Computed values

SnAlPt [F-43m]
functional: DFT (LDA)
remark: without LO-TO splitting
ω_max(Γ): 229 1/cm

γ-GeSe [P63mc]
functional: TPSS
remark: doubtful: the gap is so narrow that the bands may be crossed or inverted
calculated VBM–CBM gap: 0.05 eV
observed: GeSe (P63mc): optical gap 0.5 eV (nanostructure, doped, 295 K, synchrotron FTIR absorbance)

chalcopyrite AlAgSe2, +2% uniaxial strain along [001]
functional: DFT-PBEsol
E_strained − E_unstrained: 0.920 meV atom⁻¹
uniaxial stress (tension positive): 0.630 GPa

Pd8Te [I4/mmm]
functional: DFT-HSE06
calculated VBM–CBM gap: 0.00 eV

Cu3PSe4 [P-43m]
functional: DFT-HSE06
calculated VBM–CBM gap: 0.00 eV
observed: Cu3PSe4 (Pmn21): band gap 1.35 eV (optical band gap)

ZnLi2SiS2Se2 [C2]
functional: DFT-HSE06
calculated min. direct gap: 3.481 eV

In2GaP2Sb [I-4m2], at 1 GPa
functional: DFT-r2SCAN
calculated VBM–CBM gap: 0.49 eV

ordered Sn0.5Ge0.2Si0.3 [Imm2]
functional: HISS
remark: doubtful
calculated min. direct gap: 0.232 eV

Hg4SiGe3Te4 [P3m1], -2.25% biaxial strain in the (0001) plane, other dimensions held
functional: DFT-PBEsol
remark: doubtful
E_strained − E_unstrained: 8.041 meV atom⁻¹

Ca2SrF6 [P-31m]
functional: DFT-PBEsol
remark: doubtful
hole conductivity effective mass (directional harmonic mean): 3.669 m₀

Rh2Cr [Immm]
functional: MACE-MPA-0 (machine-learned potential)
remark: not the ground state
Voigt–Reuss–Hill shear modulus: 123.1 GPa
Young's modulus (Voigt–Reuss–Hill average): 313.0 GPa
ν_VRH: 0.271
longitudinal wave velocity of the polycrystalline aggregate: 6.087 km/s
polycrystalline transverse sound velocity: 3.409 km/s
elastic Debye temperature θD: 474.8 K

Cu2PdCoN [P4/mmm], -1.5% biaxial strain in the (001) plane
functional: PET-OMat-S (machine-learned potential)
softest optical mode frequency at q = 0 (negative if unstable): 127.2 1/cm